Simulation summary

Crystal & Symmetry & System & Method & Remark & Result & observed \\
\hline
tetragonal Y₆ZnGeN₈ & P-42m, tetragonal & - & HSE06 & - & calculated maximum bandgap in the neighbourhood of the Fermi energy 1.531 eV; calculated HOMO-LUMO energy gap ΔE_HL 1.531 eV & - \\
beta-CsBiS2 & P21/c & - & HSE06 & - & calculated maximum bandgap in the neighbourhood of the Fermi energy 2.347 eV; calculated HOMO-LUMO energy gap ΔE_HL 2.347 eV & band gap 1.43 eV (β, CsSbS2 type) \\
orthorhombic BaYAgTe₃ (barium yttrium silver telluride) & Cmcm, orthorhombic & substitutional Sb impurity at the Te site (3-fold site), 1 in every 18 substituted & HSE06 & - & calculated maximum bandgap in the neighbourhood of the Fermi energy 1.163 eV; calculated HOMO-LUMO energy gap ΔE_HL 0.000 eV & - \\
SrSnO3 & Imma & - & LDA & - & calculated maximum bandgap in the neighbourhood of the Fermi energy 1.750 eV; calculated HOMO-LUMO energy gap ΔE_HL 1.750 eV & SrSnO3 (perovskite, Pnma): optical gap 4.06 eV \\
Ca6Ge2O & P21/c & neutral N interstitial, 36-atom cell & r²SCAN & doubtful: the run may have ended in a false, metastable or unconverged electronic or spin state & calculated maximum bandgap in the neighbourhood of the Fermi energy 0.692 eV & - \\
triclinic MnSb₂S₄ & P-1, triclinic & substitutional Se impurity at the S site (site 4 of 4), 1 in every 16 substituted & HSEsol & not the ground state & calculated maximum bandgap in the neighbourhood of the Fermi energy 1.487 eV; calculated HOMO-LUMO energy gap ΔE_HL 1.487 eV; net spin magnetization integrated over the cell 20 μ_B; maximum spin magnetic moment on a single atom 4.520 μ_B & undoped MnSb2S4 (phase not stated): band gap 1.0 eV (600 to 750 K, thermal gap, electrical conductivity) \\
clinopyroxene CaZnGe2O6 & C2/c & Ga substituting for Ge, 1 in 8 & HSE06 & - & calculated maximum bandgap in the neighbourhood of the Fermi energy 2.499 eV; calculated HOMO-LUMO energy gap ΔE_HL 1.923 eV; net spin magnetization integrated over the cell 1 μ_B; maximum spin magnetic moment on a single atom 0.795 μ_B & - \\
monoclinic W₂Mo₃S₅Se₅ & Cm, monoclinic & neutral vacant Se site (site 5 of 5), 30-atom supercell & rMS-RPBEl & - & calculated maximum bandgap in the neighbourhood of the Fermi energy 0.563 eV; calculated HOMO-LUMO energy gap ΔE_HL 0.563 eV & - \\
trigonal Cs₂PtF₆ (cesium platinum fluoride) & P-3m1, trigonal & - & PBEsol & - & calculated maximum bandgap in the neighbourhood of the Fermi energy 2.609 eV; calculated HOMO-LUMO energy gap ΔE_HL 2.609 eV & - \\
6H-Ba₄Ta₂O₉ & P6₃/m, hexagonal & substitutional Br impurity at the O site (4-fold site), 1 in every 18 substituted & GW (G₀W₀@r2SCAN) & - & calculated maximum bandgap in the neighbourhood of the Fermi energy 3.159 eV; calculated HOMO-LUMO energy gap ΔE_HL 2.093 eV & - \\
wolframite-type ScTaO4 & P2/c & Ir substituting for Ta, 12.5% Ir & HSE06 & - & calculated maximum bandgap in the neighbourhood of the Fermi energy 2.166 eV; calculated HOMO-LUMO energy gap ΔE_HL 1.718 eV; net spin magnetization integrated over the cell 2 μ_B; maximum spin magnetic moment on a single atom 0.983 μ_B & - \\
orthorhombic Cd₃ZnSe₂Te₂ & Pmm2, orthorhombic & neutral vacant Te site (next to 2 Cd and 2 Zn), 32-atom supercell & r²SCAN & - & calculated maximum bandgap in the neighbourhood of the Fermi energy 1.302 eV; calculated HOMO-LUMO energy gap ΔE_HL 1.302 eV & - \\
tetragonal In₂AsSb & I-42d, tetragonal & substitutional P impurity at the As site, 1 in every 8 substituted & B3LYP & doubtful: the run may have ended in a false, metastable or unconverged electronic or spin state & calculated maximum bandgap in the neighbourhood of the Fermi energy 0.254 eV; calculated HOMO-LUMO energy gap ΔE_HL 0.254 eV & InAs0.50Sb0.50 (alloy, zinc blende, F-43m): band gap 0.11 eV (film, 5 K, magneto-infrared transmission) \\
CsCaBr3 & Cmcm & Ba substituting for Cs, 1 in 6 & r²SCAN & - & calculated maximum bandgap in the neighbourhood of the Fermi energy 4.831 eV; calculated HOMO-LUMO energy gap ΔE_HL 0.000 eV & - \\
AgAlO2 & P63/mmc & Tl substituting for Al, 1 in 8 & DD-RSH-CAM+SOC & - & calculated maximum bandgap in the neighbourhood of the Fermi energy 3.216 eV; calculated HOMO-LUMO energy gap ΔE_HL 3.216 eV & undoped AgAlO2 (β, cristobalite type): band gap 2.95 eV \\
monoclinic Al₃PSb₂ & Pm, monoclinic & substitutional Te impurity at the Sb site (site 4 of 4), 1 in every 16 substituted & TASK & - & calculated maximum bandgap in the neighbourhood of the Fermi energy 1.514 eV; calculated HOMO-LUMO energy gap ΔE_HL 0.000 eV & - \\
monoclinic K₂SnHfSe₄ (potassium tin hafnium selenide) & P2/m, monoclinic & substitutional Ga impurity at the Sn site, 1 in every 4 substituted & HSE06 & - & calculated maximum bandgap in the neighbourhood of the Fermi energy 0.227 eV; calculated HOMO-LUMO energy gap ΔE_HL 0.000 eV & - \\
orthorhombic SnSi₁₅ (tin silicide) & Pmm2, orthorhombic & substitutional Ge impurity at the Si site (site 2 of 11), 1 in every 30 substituted & HSE06 & - & calculated maximum bandgap in the neighbourhood of the Fermi energy 0.849 eV; calculated HOMO-LUMO energy gap ΔE_HL 0.849 eV & - \\
powellite (CaMoO₄) & - & substitutional Sr impurity at the Ca site, 25% Sr-doped & DD-PBE0 & - & calculated maximum bandgap in the neighbourhood of the Fermi energy 6.149 eV; calculated HOMO-LUMO energy gap ΔE_HL 6.149 eV & undoped CaMoO4 (tetragonal scheelite, I41/a): band gap 4.5 eV (single crystal, optical absorption) \\
Al6AsSb5 & Cm & - & r2SCAN+D4 & - & calculated maximum bandgap in the neighbourhood of the Fermi energy 1.275 eV; calculated HOMO-LUMO energy gap ΔE_HL 1.275 eV & - \\
In2S3 & R-3c & - & LDA & - & calculated maximum bandgap in the neighbourhood of the Fermi energy 0.500 eV; calculated HOMO-LUMO energy gap ΔE_HL 0.500 eV & In2S3 (beta, tetragonal, I41/amd): band gap 2.0 eV (single crystal, optical absorption) \\
Cd6SeTe5 & P3m1 & - & HSE06 & - & calculated maximum bandgap in the neighbourhood of the Fermi energy 1.273 eV; calculated HOMO-LUMO energy gap ΔE_HL 1.273 eV & - \\
Hf₂PtSe₄Te₂ & - & substitutional Sb impurity at the Te site (next to 2 Hf and 1 Pt) in a sheet, 1 in every 10 substituted & HSE06 & - & calculated maximum bandgap in the neighbourhood of the Fermi energy 0.545 eV; calculated HOMO-LUMO energy gap ΔE_HL 0.000 eV & - \\
monoclinic KSnFI₂ & P2₁/m, monoclinic & substitutional Te impurity at the I site (5-fold site), 1 in every 12 substituted & ωB97X & doubtful & calculated maximum bandgap in the neighbourhood of the Fermi energy 5.103 eV & - \\
Ga3N2P & P31m & O substituting for N (site 2 of 2), 1 in 12 & HSE06 & - & calculated maximum bandgap in the neighbourhood of the Fermi energy 1.074 eV; calculated HOMO-LUMO energy gap ΔE_HL 0.000 eV & - \\
orthorhombic SrCu₂GeSe₄ & Ama2, orthorhombic & substitutional In impurity at the Ge site, 25% In-doped & LDA & - & calculated maximum bandgap in the neighbourhood of the Fermi energy 0.575 eV; calculated HOMO-LUMO energy gap ΔE_HL 0.000 eV & - \\
tetragonal CdGa₂O₄ (cadmium gallium oxide) & P-42m, tetragonal & - & HSE06 & - & calculated maximum bandgap in the neighbourhood of the Fermi energy 3.122 eV; calculated HOMO-LUMO energy gap ΔE_HL 3.122 eV & CdGa2O4 (Fd-3m): band gap 3.5 eV (powder, diffuse reflectance) \\
tetragonal CsNa₂CuO₂ (cesium sodium copper oxide) & I4/mmm, tetragonal & - & DD-RSH-CAM & - & calculated maximum bandgap in the neighbourhood of the Fermi energy 5.201 eV; calculated HOMO-LUMO energy gap ΔE_HL 5.201 eV & - \\
α-cristobalite GeO2 & P41212 & Se substituting for O, 1 in 16 & revPBE0 & - & calculated maximum bandgap in the neighbourhood of the Fermi energy 4.491 eV; calculated HOMO-LUMO energy gap ΔE_HL 4.491 eV & undoped GeO2 (rutile, P42/mnm): band gap 4.68 eV \\
fergusonite LuTaO₄ & C2/c, monoclinic & substitutional In impurity at the Lu site, 1 in every 4 substituted & r²SCAN & - & calculated maximum bandgap in the neighbourhood of the Fermi energy 3.999 eV; calculated HOMO-LUMO energy gap ΔE_HL 3.999 eV & - \\
ZnTa2O6 & P42/mnm & Bi substituting for Ta, 1 in 8 & BLYP & - & calculated maximum bandgap in the neighbourhood of the Fermi energy 1.341 eV; calculated HOMO-LUMO energy gap ΔE_HL 1.341 eV & undoped ZnTa2O6 (Pbcn): band gap 4.36 eV \\
monoclinic V₂O₅ (vanadium oxide) & C2/m, monoclinic & substitutional Cl impurity at the O site (3-fold site), 1 in every 20 substituted & LDA & - & calculated maximum bandgap in the neighbourhood of the Fermi energy 1.682 eV; calculated HOMO-LUMO energy gap ΔE_HL 0.071 eV & undoped V2O5 (Pmmn): band gap 2.3 eV \\